DFT results

revTPSS run on trigonal TaNbVN₃ in P3m1, no. 156, Ta-site Sb, on 1 of 4 sublattice sites finished: average DOS within approximately ±0.4 eV of the Fermi level = 0.101 states/eV per atom
WC run on 4H-carborundum, (101̄0) surface, H-capped slab of thickness 8.1 Å finished: ionisation energy = 5.01 eV
DFT (PBEsol) run on orthorhombic Na₂MnCl₄ in Pbam, no. 55 finished: cell volume per atom = 22.1 Å³ per atom [observed: volume = 22.66 Å³/atom (diffraction)]
DFT (PBEsol) run on hexagonal ordered InGa₀.₅Al₀.₅O₃ in P6̄m2, no. 187, neutral Al-on-In antisite defect, 30-atom supercell, referenced to the pure elements finished: formation enthalpy = -3.01 eV
r2SCAN meta-GGA run on tetragonal LaCuSbO in P4/nmm, no. 129, (101) surface, d_slab = 7.6 Å finished: theoretical E_gap = 0.00 eV
DFT (PBEsol) run on Cd2Zn3S5 in R3m, (11-20) surface, 7.8 Å film finished: theoretical smallest valence-to-conduction band gap at the same k-point = 2.168 eV
r2SCAN meta-GGA run on TiRuO4 in Cmmm, (010) surface, 13.3 Å film (remark: doubtful) finished: work function φ = 6.06 eV
DFT (PBE) run on double perovskite Ba₂ScNbO₆, Nb-site Ti, on 1 of 4 sublattice sites (remark: doubtful) finished: total spin moment per cell = 0.311 Bohr magnetons, max. atomic spin moment ms = 0.024 Bohr magnetons
DFT (PBE) run on trigonal ordered MoSe₁.₅Te₀.₅ in P3m1, no. 156, Mo-site Bi (next to 6 Se), on 1 of 8 sublattice sites (remark: doubtful: the moment doesn't fit the electron count, so bands are partly filled on this k-mesh) finished: total spin moment per cell = 0.636 Bohr magnetons, max. atomic spin moment ms = 0.208 Bohr magnetons
PBE+D3 run on monoclinic ordered SnS₁.₇₅Se₀.₂₅ in Pm, no. 6, neutral S vacancy (site 4 of 7), 24-atom supercell, referenced to the pure elements finished: formation enthalpy = 1.54 eV
DFT (PBEsol) run on Mg2Cl3Br in P-6m2, (11-20) surface, 6.5 Å film finished: average distance from each atom to its closest neighbor = 2.415 Å, distance between the top and bottom atomic planes of the slab = 5.696 Å, min. internuclear distance = 2.314 Å
r²SCAN+D4 run on hexagonal SrAlSi in P6̄m2, no. 187, (112̄0) surface, d_slab = 6.4 Å (remark: doubtful) finished: work function φ = 3.54 eV